{"formula": "full-Heusler Co2FeSi", "case": "+0.75% equibiaxial strain in (001)", "xc": "r2SCAN", "remark": "without LO-TO splitting", "highest optical phonon frequency at Γ [cm-1]": 328}
{"formula": "GaS", "sg": "R-3m, No. 166", "case": "[0001] axis strained uniaxially by -1%", "xc": "r2SCAN+D3(BJ)", "remark": "without LO-TO splitting", "highest optical phonon frequency at Γ [cm-1]": 369, "expt.": "GaS (3R rhombohedral R-3m): highest zone-centre phonon = 362 cm⁻¹ (film, Raman)"}
{"formula": "Fe3Se", "sg": "Cmcm", "xc": "PBEsol", "remark": "without LO-TO splitting", "highest optical phonon frequency at Γ [cm-1]": 288}
{"formula": "AsSbOS2", "sg": "P4/nmm, No. 129", "xc": "r2SCAN+D3(BJ)", "remark": "without LO-TO splitting", "highest optical phonon frequency at Γ [cm-1]": 491}
{"formula": "CdSiBi2", "sg": "I-42d", "case": "+2% uniaxial strain along [100], other dimensions held", "xc": "PBEsol", "remark": "without LO-TO splitting", "highest optical phonon frequency at Γ [cm-1]": 288}
{"formula": "Sc2In3Ga3N8", "sg": "P3m1, No. 156", "xc": "PBEsol", "remark": "without LO-TO splitting", "highest optical phonon frequency at Γ [cm-1]": 687}
{"formula": "In3Al2As5", "sg": "R3m", "case": "at 2 GPa", "xc": "r2SCAN", "remark": "without LO-TO splitting", "highest optical phonon frequency at Γ [cm-1]": 379}
{"formula": "In5P2As2Sb", "sg": "Imm2, No. 44", "xc": "PBEsol", "remark": "without LO-TO splitting", "highest optical phonon frequency at Γ [cm-1]": 311}
{"formula": "Mg2CdZnTe4", "sg": "Cm", "case": "+0.75% uniaxial strain along [010]", "xc": "PBEsol", "remark": "without LO-TO splitting", "highest optical phonon frequency at Γ [cm-1]": 262}
{"formula": "Y2In2GaN5", "sg": "R-3m", "case": "-0.75% biaxial strain in the (10-10) plane", "xc": "HSE06", "remark": "without LO-TO splitting", "highest optical phonon frequency at Γ [cm-1]": 621}
{"formula": "Hg3ZnTe4", "sg": "Amm2, No. 38", "xc": "PBEsol", "remark": "without LO-TO splitting", "highest optical phonon frequency at Γ [cm-1]": 163}
{"formula": "HfPtPdCu", "sg": "I-4m2, No. 119", "case": "+0.8% equibiaxial strain in (001)", "xc": "r2SCAN", "remark": "without LO-TO splitting", "highest optical phonon frequency at Γ [cm-1]": 178}
{"formula": "In4AsSb3", "sg": "Pmm2", "xc": "vdW-DF2", "remark": "without LO-TO splitting", "highest optical phonon frequency at Γ [cm-1]": 170}
{"formula": "In3Ga2As2Bi3", "sg": "R3m, No. 160", "xc": "PET-MAD-S 1.6+D3(BJ) (machine-learned potential)", "remark": "without LO-TO splitting", "highest optical phonon frequency at Γ [cm-1]": 241}
{"formula": "Ag2CdZrO4", "sg": "I-4", "xc": "MACE-MPA-0 (machine-learned potential)", "remark": "without LO-TO splitting", "highest optical phonon frequency at Γ [cm-1]": 655}
{"formula": "akimotoite (MgSiO3)", "sg": "R-3, No. 148", "xc": "PBEsol", "remark": "without LO-TO splitting", "highest optical phonon frequency at Γ [cm-1]": 776, "expt.": "highest zone-centre phonon = 802 cm⁻¹ (powder, 293 K, Raman spectroscopy)"}
{"formula": "Se2S", "sg": "C2, No. 5", "case": "+1% equibiaxial strain in (010)", "xc": "HSE06+D3", "remark": "without LO-TO splitting", "highest optical phonon frequency at Γ [cm-1]": 368}
{"formula": "Ba2H2O2ClBr", "sg": "P3m1, No. 156", "case": "lattice fixed to that of Sr2H2O2ClBr", "xc": "SevenNet-0 (machine-learned potential)", "remark": "without LO-TO splitting", "highest optical phonon frequency at Γ [cm-1]": 3705}
{"formula": "CdMnCr4Se8", "sg": "F-43m, No. 216", "case": "lattice fixed to that of MgMnCr4Se8", "xc": "MACE-MPA-0 (machine-learned potential)", "remark": "without LO-TO splitting", "highest optical phonon frequency at Γ [cm-1]": 273}
{"formula": "Cu2ZnSnS4", "sg": "P-42c, No. 112", "xc": "PBEsol", "remark": "without LO-TO splitting", "highest optical phonon frequency at Γ [cm-1]": 347, "expt.": "Cu2ZnSnS4 (I-4): highest zone-centre phonon = 352 cm⁻¹ (single crystal, polarised Raman scattering)"}
{"formula": "NbAl", "sg": "Fd-3m, No. 227", "xc": "PBEsol", "remark": "without LO-TO splitting", "highest optical phonon frequency at Γ [cm-1]": 311}
{"formula": "BeZn2S2Se", "sg": "P3m1, No. 156", "xc": "PET-MAD-S 1.6 (machine-learned potential)", "remark": "without LO-TO splitting", "highest optical phonon frequency at Γ [cm-1]": 604}
{"formula": "YScSi2", "sg": "Amm2, No. 38", "xc": "PBEsol", "remark": "without LO-TO splitting", "highest optical phonon frequency at Γ [cm-1]": 377}
{"formula": "LaYSc2Au4Ga4", "sg": "C2/m", "xc": "PET-OMAD-S (machine-learned potential)", "remark": "without LO-TO splitting", "highest optical phonon frequency at Γ [cm-1]": 233}
{"formula": "As3AlN3P", "sg": "P3m1, No. 156", "xc": "MACE-MPA-0 (machine-learned potential)", "remark": "without LO-TO splitting", "highest optical phonon frequency at Γ [cm-1]": 526}
{"formula": "VFeCoGa", "sg": "F-43m", "case": "-1.6% biaxial strain in the (001) plane", "xc": "SevenNet-0 (machine-learned potential)", "remark": "without LO-TO splitting", "highest optical phonon frequency at Γ [cm-1]": 211}
{"formula": "InAl4AsSb4", "sg": "R3m, No. 160", "case": "lattice fixed to that of GaAl4AsSb4", "xc": "PET-OMAD-S (machine-learned potential)", "remark": "without LO-TO splitting", "highest optical phonon frequency at Γ [cm-1]": 362}
{"formula": "Ag4Cl3Br", "sg": "I-42m, No. 121", "xc": "GFN1-xTB (tight binding)", "remark": "without LO-TO splitting", "highest optical phonon frequency at Γ [cm-1]": 214}
{"formula": "NiPt", "sg": "R-3m", "xc": "SevenNet-l3i5 (machine-learned potential)", "remark": "without LO-TO splitting", "highest optical phonon frequency at Γ [cm-1]": 288}
{"formula": "TaO", "sg": "R-3m, No. 166", "case": "under 4 GPa", "xc": "vdW-DF3-opt1", "remark": "without LO-TO splitting", "highest optical phonon frequency at Γ [cm-1]": 354}
{"formula": "NaBaAgSnS4", "sg": "I-4", "xc": "r2SCAN", "remark": "without LO-TO splitting", "highest optical phonon frequency at Γ [cm-1]": 349}
{"formula": "HfNiP", "sg": "P-6m2", "case": "-1.2% biaxial strain in the (0001) plane", "xc": "PBEsol", "remark": "without LO-TO splitting", "highest optical phonon frequency at Γ [cm-1]": 473}